{"compound": "Cd3F2Br4", "space_group": "I4/mmm", "system": "+2.4% (001) biaxial strain, out-of-plane dimension fixed", "method": "PBEsol", "calculated minimum direct band gap [eV]": 1.582}
{"compound": "Sn3Ge3Si2", "space_group": "Pmm2", "method": "PET-OMat-S (machine-learned potential)", "V/N [Å³ per atom]": 27.4}
{"compound": "manganese monotelluride", "space_group": "Cmc2_1", "method": "vdW-DF2", "remark": "doubtful", "harmonic average of the effective mass of holes over crystal directions [mₑ]": 1.515, "measured": "MnTe (hexagonal, P63/mmc): hole mass 0.47 m_e (5e+19 carriers per cm³, 77 to 240 K, p-type, from thermopower)"}
{"compound": "GeSi2", "space_group": "P3m1", "system": "-1% [0001] uniaxial strain", "method": "GFN1-xTB (tight binding)", "V/N [Å³ per atom]": 22.6}
{"compound": "ZrSSe", "system": "sheet", "method": "PW91", "remark": "doubtful", "conduction band minimum below the vacuum level [eV]": 5.26}
{"compound": "Zn4S3Se", "space_group": "Pm", "system": "[001] axis strained by +1.5%, remaining dimensions unchanged", "method": "PBEsol", "electron effective mass [mₑ]": 0.15}
{"compound": "Nb3Ti2Ge3", "space_group": "P63/mcm", "method": "PET-OMat-S (machine-learned potential)", "remark": "without LO-TO splitting", "top zone-centre optical mode [cm-1]": 385}
{"compound": "Ge5Sn", "space_group": "P2/m", "system": "ε_biax = +2.4% in the (001) plane", "method": "LDA", "calculated band-gap energy [eV]": 0.00}
{"compound": "Zr2CaSrO6", "space_group": "Cmmm", "method": "r²SCAN", "theoretical density [g cm⁻³]": 4.963, "average nearest-neighbor distance [angstrom]": 2.179, "lattice constant a [angstrom]": 8.049, "length of lattice vector b [angstrom]": 8.118, "c-axis lattice parameter [angstrom]": 4.160, "average of the 8 shortest interatomic distances from the Sr site [angstrom]": 2.713}
{"compound": "GeSiO4", "space_group": "P2_1", "system": "ε_biax = -1.5% in the (001) plane", "method": "PBEsol", "lowest ω_opt(Γ) (< 0 if imaginary) [cm-1]": 67.21}
{"compound": "Ti2CaSrO6", "space_group": "P4/mmm", "system": "under 7.5 GPa", "method": "rigid-ion Morse (force field)", "V/N [Å³ per atom]": 11.3}
{"compound": "indium mononitride", "space_group": "P-6m2", "system": "under 3 GPa", "method": "PBEsol", "V/N [Å³ per atom]": 12.8, "measured": "InN (P63mc) at ambient pressure: volume 15.39 Å³/atom (diffraction)"}
{"compound": "Be2C", "space_group": "Fm-3m", "method": "PBE", "harmonic average of the effective mass of holes over crystal directions [mₑ]": 0.299}
{"compound": "Fe4GeSi3", "space_group": "R3", "system": "+3% biaxial strain in the (0001) plane", "method": "PBE", "magnetic moment per atom [μB per atom]": 0.49}
{"compound": "SnSi3C2Ge2", "space_group": "P3m1", "method": "rev-vdW-DF2", "lattice constant a [angstrom]": 3.186, "c-axis lattice parameter [angstrom]": 14.93, "theoretical density [g cm⁻³]": 4.709, "average nearest-neighbor distance [angstrom]": 2.094}
{"compound": "WTaCN", "space_group": "P3m1", "method": "optB88-vdW", "remark": "doubtful", "Fermi velocity averaged over the Fermi surface [10⁵ m/s]": 4.275}